1. Cd2MnSnO6 (space group R3): derived from displacements and Berry phases for the dielectric response (r2SCAN) lowest polar transverse optical phonon frequency ωTO 158 cm^-1
2. spinel CuAl₅S₈: a model fitted to full electron-phonon transport (PBEsol, on bands fitted to HSE06's, with spin-orbit coupling) (remark: not converged) p-type PF_max 17 μW/(cm K²)
3. yttrium copper selenide (YCu₃Se₃) (space group R3̄, No. 148): hybrid DFT (HSE06) calculated E_gap 2.05 eV [experimental value: YCu3Se3 (trigonal, P-3): band gap = 0.88 eV (thermal gap from conductivity)]
4. Sb₃AsS₆ (space group Pmn2₁, No. 31), start: r²SCAN: GW (G0W0@r2SCAN) calculated E_gap 1.63 eV
5. monoclinic FeGe: DFT (r2SCAN) volume 14.2 Å^3/atom [experimental value: FeGe (P213): volume = 12.89 Å³/atom (diffraction)]
6. olivine-type Mg₂SnS₄: DFT (r2SCAN) formation enthalpy -1.16 eV atom⁻¹
7. TiSi₂O₆ (space group C2, No. 5): DFT (r2SCAN) ρ 2.59 g/cm3, formation energy with respect to competing phases 52 meV atom⁻¹, cohesive energy (E_coh) 6.50 eV atom⁻¹
8. CaVSi₂O₆ (space group C2/c, No. 15): r2SCAN+U+rVV10 shear modulus G 67 GPa, elastic modulus 170 GPa
9. wurtzite MgTe, (101̄0) facet: DFT (r2SCAN) E_vac − E_VBM 6.08 eV
10. Bi₃AsSe₃ (space group R3m, No. 160): DFT (r2SCAN) ρ 7.49 g/cm3, formation energy with respect to competing phases 22 meV atom⁻¹, cohesive energy (E_coh) 2.77 eV atom⁻¹
11. Zn₃Al₂SeS₅ (space group R3, No. 146): r2SCAN+rVV10 shear modulus G 29 GPa, elastic modulus 75 GPa
12. nickel oxide (Ni₃O₄) (space group Cmmm, No. 65): Boltzmann equation in r2SCAN+U (remark: without scattering by spins) lattice thermal conductivity anisotropy κ_max/κ_min at 300 K (r2SCAN+U, BTE) 2.04, lowest directional κL at 300 K (r2SCAN+U, phonon BTE) 17.40 W/(m·K), orientation-averaged phonon thermal conductivity at T = 300 K from r²SCAN+U Boltzmann transport calculations 23.74 W/(m·K)
13. gadolinium gallium oxide (Gd₃GaO) (space group Pm3̄m, No. 221): r2SCAN, harmonic min. optical phonon freq. at Γ (DFT-r2SCAN, neg. if imag.) 86 cm^-1, ω_max(Γ) (r2SCAN, no LO-TO splitting) 412 cm^-1, lowest cell-doubling phonon frequency (r2SCAN, negative if imaginary) 16 cm^-1, largest imaginary phonon frequency (r2SCAN, given as negative, 0 if none) 0 cm^-1, maximum phonon frequency (r2SCAN) 412 cm^-1, mode-averaged phonon frequency ω_avg from the r2SCAN meta-GGA 157 cm^-1
14. U2Co3Ge (space group P63/mmc): r2SCAN, from the optical spectrum Drude plasma energy ħω_p 2.80 eV
15. bismuth copper sulfide (Bi₅Cu₄S₁₀) (space group C2/m, No. 12): DFT (r2SCAN) shear modulus G 22 GPa, elastic modulus 57 GPa
16. magnesium cadmium telluride (Mg₂CdTe₃) (space group Cmc2₁, No. 36): DFT (r2SCAN) magnetization M 0.00 μB/atom
17. magnesium tin oxide (MgSn₂O₃) (space group Cmcm, No. 63): HSE06+D3 calculated Eg (direct) 1.50 eV, calculated band gap with SOC 1.13 eV, ρ 5.61 g/cm3, formation energy with respect to competing phases 154 meV atom⁻¹
18. calcium tin telluride (Ca₃SnTe₄) (space group R3̄m, No. 166), temperature: 600, bands: hse06, carriers: holes, doping: 19: r2SCAN's bands fitted to HSE06's (with spin-orbit coupling) HSE06 band gap of the underlying bands, including spin–orbit coupling 1.70 eV
19. Y4Pt3Ga (space group Pm), spin-orbit: if heavy: Eliashberg theory (on r2SCAN's linear response, with PBEsol's spin-orbit correction) superconducting transition temperature from isotropic Eliashberg theory 0.4 K, Tc (anisotropic Eliashberg, r2SCAN, any SOC correction included) 0.5 K, electron-phonon coupling strength 0.44, ω_log (r2SCAN, with any SOC correction) 11.0 meV, r2SCAN electronic specific heat coefficient γ, including any spin-orbit correction 18.06 mJ/(mol K²), defect-free London length λL calculated with r2SCAN, including the spin-orbit correction if any 100 nm
20. MgFe₂Mo₂O₈Cl₂ (space group C2/m, No. 12), (001) facet: DFT (r2SCAN) surface energy σ 0.37 J/m2
21. indium gallium selenide (InGaSe₃) (space group P6₁, No. 169): r2SCANh formation enthalpy -0.74 eV atom⁻¹
22. Sr₂Ga intermetallic (space group Pnma, No. 62), (102) facet: DFT-PBEsol surface energy σ 0.57 J/m2
23. SnSi₂O₆ (space group C2/c, No. 15): DFT (r2SCAN) high-frequency dielectric constant ε∞ (r2SCAN) 2.90
24. Ba2SrSb2 (space group P21/c), (210) surface: r2SCAN+rVV10 surface energy σ 0.64 J/m2
25. copper cadmium gallium sulfide (CuCdGaS₃) (space group C222₁, No. 20), (310) facet: r2SCAN+rVV10 surface energy σ 0.65 J/m2
26. Y₂Ga₃ intermetallic (space group I4/mmm, No. 139): r2SCAN, from the Fermi surface directionally averaged Drude plasma energy 5.36 eV
27. vanadium oxide (V₂₅O₃₂) (space group P1, No. 1): r2SCAN+U magnetization M 0.00 μB/atom
28. potassium copper antimonide (K₂CuSb) (space group Cmcm, No. 63): DFT (r2SCAN) volume 32.5 Å^3/atom
29. Heusler Co₂TiGe: the RPA on formation and cohesion (on r2SCAN's orbitals) (remark: from ferromagnetic hcp Co and hcp Ti) formation energy from exact exchange plus RPA correlation (EXX+RPA) -0.44 eV atom⁻¹ [experimental value: formation enthalpy = -237.2 kJ/mol (powder, 298 K, high-temperature direct synthesis calorimetry)]
30. praseodymium magnesium germanide (Pr₄Mg₅Ge₆) (space group Cmc2₁, No. 36): DFT (r2SCAN) (remark: 4f levels left out) calculated E_gap 0.00 eV
31. gadolinium titanium tantalum oxide (GdTiTaO₆) (space group P312, No. 149): DFT (r2SCAN) ρ 7.00 g/cm3, formation energy with respect to competing phases 41 meV atom⁻¹, cohesive energy (E_coh) 7.17 eV atom⁻¹
32. delafossite AgFeO₂ (space group R3̄m, No. 166), gap: G0W0, wavelength: 248, period: 100, width: 30, height: 150: r2SCAN+U with the gap of VASP's G0W0@r2SCAN, with independent particles film n at 248 nm 2.40, optical constant k of the film at 248 nm 1.88